[HSE06 + spin-orbit coupling] monoclinic Cu2SiS3, holes: S (300 K, doping 1e+18 cm⁻³) = 491 uV/K, S (300 K, doping 1e+19 cm⁻³) = 296 uV/K, S (300 K, doping 1e+20 cm⁻³) = 126 uV/K, S (300 K, doping 1e+21 cm⁻³) = 58 uV/K
[DFT-r2SCAN] α-Mg3As2: mean atomic volume = 23.6 A^3/atom [observed: volume = 23.43 Å³/atom (diffraction)]